Within r2SCAN meta-GGA, Ni3B2 (#74) is found to have a mean atomic volume of 9.3 Å³/atom.
pyrite-type PdSe2 (at 2 GPa) was studied in SG4, where its mean atomic volume equals 18.8 Å³/atom. Experimentally, PdSe2 (Pbca) at ambient pressure has a volume of 21.20 Å³/atom (diffraction).
Within GGA-PBEsol, InBiSe2 (#123) is found to have a mean atomic volume of 26.5 Å³/atom.
Ag7Cu3 (#12) (at 4 GPa) was studied in EAM (force field), where its mean atomic volume equals 15.0 Å³/atom.
TiGeSi2O8 (#143) was studied in r2SCAN meta-GGA, where its mean atomic volume equals 17.7 Å³/atom.
Ag2SiTe3 (#8) was studied in r2SCAN meta-GGA, where its mean atomic volume equals 30.9 Å³/atom.
SrCaIr3Rh (#166) was studied in GGA-PBEsol, where its mean atomic volume equals 18.0 Å³/atom.
Within AM05, Cs3RbOI2 (#71) is found to have a mean atomic volume of 43.8 Å³/atom.
Cd6Se4TeS (#21) was studied in GGA-PBEsol, where its mean atomic volume equals 28.5 Å³/atom.
Within r2SCAN meta-GGA, paraelectric BaAl2O4 (+2.4% (0001) biaxial strain) is found to have a mean atomic volume of 15.5 Å³/atom. In the lab, unstrained BaAl2O4 (P6322) shows a volume of 14.88 Å³/atom (diffraction).
Pb2ZnWO6 (I4/m) was studied in GAM, where its mean atomic volume equals 13.5 Å³/atom.
BaSr2RuSb2O6 (#156) (+1% (0001) biaxial strain) was studied in PET-MAD-S 1.6 (machine-learned potential), where its mean atomic volume equals 16.3 Å³/atom.
GaOBr (#59) was studied in r2SCAN+rVV10+SOC, where its mean atomic volume equals 17.5 Å³/atom.
Sr4CuAg3Zn2 (#8) (-1% (001) biaxial strain) was studied in PET-OMat-S (machine-learned potential), where its mean atomic volume equals 27.2 Å³/atom.
HfTiNbSn (#99) was studied in GGA-PBEsol, where its mean atomic volume equals 18.9 Å³/atom.
Within r2SCAN+D3(BJ), C3H12GaN (#160) (at 2 GPa) is found to have a mean atomic volume of 7.9 Å³/atom. In the lab, C3H12GaN (R3m) at ambient pressure shows a volume of 9.78 Å³/atom (150 K, diffraction).